rev-vdW-DF2 run on GeInBiSe (space group P3m1) finished: formation energy = -0.17 eV/atom
DFT (PBEsol) run on Al2Te3 (aluminium telluride) (space group No. 109) finished: volume = 34.6 Å³/atom
PBEsol+DMFT run on Ti4Cu3Ni3 (space group No. 65), superlattice with 1/1 periodicity finished: largest lasting moment of a d shell in the paramagnet = 0.221 μB, largest instantaneous moment of a d shell = 1.652 μB, mass enhancement of the quasiparticles = 1.299
DFT (PBEsol) run on SnSb (tin antimonide) (space group No. 51), superlattice with 1/1 periodicity finished: volume = 27.6 Å³/atom [expt.: SnSb (Fm-3m): volume = 28.79 Å³/atom (diffraction)]
SevenNet-0 (machine-learned potential) run on WRh2Co (space group No. 40) finished: bulk modulus = 258 GPa
SOGGA run on V2Ru3Ir3 (space group R-3m), 1 + 1 superlattice finished: density of states within about 0.4 eV of the Fermi level = 0.808 states/eV per atom
DD-PBE0 run on Lu2TaNbO8 (space group P-1), 2 + 2 superlattice finished: calculated band gap = 5.87 eV
r2SCAN meta-GGA run on CuAl4 (space group No. 12) finished: lattice constant a = 9.178 Å, lattice constant b = 2.777 Å, lattice constant c = 6.823 Å, density = 3.819 g/cm³, mean distance to the nearest neighbour = 2.663 Å, β of the conventional cell = 121.0 °
rSCAN run on Sb (space group I41/amd) finished: density of states within about 0.4 eV of the Fermi level = 0.530 states/eV per atom
vdW-DF3-opt2 run on V2Co3Rh3 (space group No. 166), superlattice with 1/1 periodicity finished: density of states within about 0.4 eV of the Fermi level = 0.917 states/eV per atom
r2SCAN meta-GGA run on MoPt2 (space group No. 139) finished: elastic constant C33 = 422.7 GPa, elastic constant C44 = 109.3 GPa, Poisson's ratio (Hill average) = 0.310, longitudinal speed of sound in a polycrystal = 4.925 km/s, transverse speed of sound in a polycrystal = 2.586 km/s, elastic Debye temperature = 347.5 K
PET-OMAD-S+D3(BJ) (machine-learned potential) run on SrCaMo2O8 (space group No. 82), superlattice with 1/1 periodicity finished: volume = 13.2 Å³/atom